{"formula": "face-centered cubic elemental tin", "xc": "LAK", "V/N [Å³/atom]": 30, "experimental value": "Sn (I41/amd): volume = 27.06 Å³/atom (298 K, diffraction)"}